| Compound | Symmetry | Functional | Cell volume per atom [Å³/atom] | observed |
|---|---|---|---|---|
| Nb2UO7 | Cmcm, no. 63 | r2SCAN meta-GGA | 13.0 | volume 12.96 Å³/atom (diffraction) |